Simulation summary

In the lab, KBF4 (Pnma) shows a density of 2.5 g/cm³ (printed as relative density). We ran HSE06 on KBF4 [F-43m] and found that its calculated direct band gap is 8.90 eV, its mass density is 1.10 g/cc and its energy relative to competing phases is 56 meV/atom.
We ran HSE06 on CaTm2O4 [Pnma] (remark: 4f levels left out) and found that its calculated direct band gap is 5.48 eV.
When Fe2CsF6 [Imma, no. 74] is calculated with HSE06, the calculated direct band gap is 1.46 eV and the mass density is 4.04 g/cc.
When Ni2NbNaSb2 [I-42d, no. 122] is calculated with HSE06, the calculated direct band gap is 0.98 eV.
We ran r²SCAN on BeAl2C2 [P-3m1] and found that its calculated direct band gap is 3.26 eV.
We ran r²SCAN+D4 on C2N4S2 [C2/m] and found that its calculated direct band gap is 2.57 eV.
We ran HSE06 on Li12C2O5 [Pmmm, no. 47] and found that its calculated direct band gap is 4.53 eV.
We ran r²SCAN on VNiLiF6 [P42nm, no. 102] and found that its calculated direct band gap is 1.14 eV.
When Cs6Te2BrCl [P-3m1] is calculated with r²SCAN+rVV10, the calculated direct band gap is 2.89 eV.
When BeBaSi2Te6 [P1, no. 1] is calculated with HSE06, the calculated direct band gap is 2.21 eV.
When wolframite-type scandium orthotantalate is calculated with HSE06, the calculated direct band gap is 5.83 eV, the mass density is 6.91 g/cc and the energy relative to competing phases is -68 meV/atom.
We ran HSE06 on AlBO3 (aluminium orthoborate) [P21/c, no. 14] and found that its calculated direct band gap is 8.36 eV and its mass density is 3.71 g/cc.
We ran r²SCAN on Li10Hg2S7 [Fmm2] and found that its calculated direct band gap is 3.07 eV.
In experiments on RbCuZrSe3 (Cmcm), the band gap is 0.95 eV (diffuse reflectance). We ran HSE06 on RbCuZrSe3 [Cmcm] and found that its calculated direct band gap is 1.02 eV.
We ran r²SCAN on MgI2O8 [C2/c] and found that its calculated direct band gap is 1.98 eV.
When Cd2BaP2 (P-3m1) is measured, the band gap is 1.46 eV (powder, photoluminescence). We ran HSE06 on Cd2BaP2 [P63/mmc, no. 194] and found that its calculated direct band gap is 1.10 eV.
We ran r²SCAN+U on VScCl2F4 [P1, no. 1] and found that its calculated direct band gap is 1.75 eV.
We ran r²SCAN+U+rVV10 on CoPO3F [P63mc] and found that its calculated direct band gap is 3.56 eV.
We ran HSE06 on Ba4Sb2O [I4mm, no. 107] and found that its calculated direct band gap is 1.17 eV.
We ran r²SCAN+D4 on Al(OH)3·H2O [Pc, no. 7] and found that its calculated direct band gap is 6.13 eV.
We ran HSE06 on MoNCl3 (molybdenum(VI) nitride trichloride) [P-1, no. 2] and found that its calculated direct band gap is 2.75 eV.
When LaLiOS [P4/nmm, no. 129] is calculated with r²SCANh, the calculated direct band gap is 4.28 eV, the mass density is 4.58 g/cc and the energy relative to competing phases is -1 meV/atom.
As measured, Zn2NBr (Pna21) has a band gap of 3.28 eV. When Zn2NBr [I-42d, no. 122] is calculated with HSE06, the calculated direct band gap is 2.99 eV.
When ZnMn2O4 (I41/amd) is measured, the band gap is 1.7 eV (spinel, p-type) and the density is 5.252 g/cm³ (hetaerolite, X-ray density). When ZnMn2O4 [I41/amd] is calculated with HSE06, the calculated direct band gap is 3.18 eV and the mass density is 5.25 g/cc.